DFT results

formula  space group  system  functional  calculated energy band gap [eV]  experiment
CuSi2P3  Cc, no. 9  -  HSE06+D3  0.9  -
BaGaGeH  P3m1  start: r²SCAN  GW (G0W0 from r2SCAN)  0.9  -
Mo2RuSe4  P-1, no. 2  -  HSE06  0.9  Mo2RuSe4 (Chevrel phase, R-3): band gap = 1.3 eV
CaCN2  I4/mcm  -  r²SCAN  3.2  -
BaMgIn3  I-4m2  -  PBEsol  0.0  -
rutile-type ZrO2  -  -  DD-r2SCANH with spin-orbit coupling  6.0  ZrO2 (phase not stated): band gap = 5.6 eV (nominal reported gap)
ZnLuCsTe3  Cmcm, no. 63  start: r²SCAN  GW (G0W0 from r2SCAN)  2.6  -
TlGe2SbSe6  P1  -  HSE06  1.8  -
InCd2Li2  R3m, no. 160  -  PBEsol  0.0  -
SbAsTe3  P-3m1, no. 164  -  rev-vdW-DF2  0.3  -
HfSnTe4  Cmc21  -  HSE06+D3  0.4  -
K3OBr  Pm-3m  -  HSE06  2.2  -
CuGeI2  P-3m1, no. 164  -  HSE06  0.2  -
InBiSe2  R-3m, no. 166  -  HSE06  0.0  -
TiBeBa2O5  Imm2, no. 44  -  r²SCAN  2.1  -
BaK2SbH  P4/mmm, no. 123  -  r2SCAN+rVV10  0.8  -
ZrBr2Cl2  Cmmm  -  HSE06+D3  2.7  -
Pt3Pd  Pm-3n, no. 223  -  PBE  0.0  -
Ga3Te4Cl  P21/m, no. 11  -  HSE06  0.7  -
MoRb2O3F2  Pm, no. 6  -  HSE06  4.9  -
Pb2CuMg3Na3  P-62m, no. 189  -  r²SCAN  0.0  -
zircon-type LuPO4  -  -  HSE06  8.1  optical gap = 8.6 eV (host exciton creation energy)
NaSb3F10  P63, no. 173  -  G0W0 with spin-orbit coupling  8.2  band gap = 5.0 eV
SnSr2GeO6  I4/m, no. 87  -  HSE06  3.1  -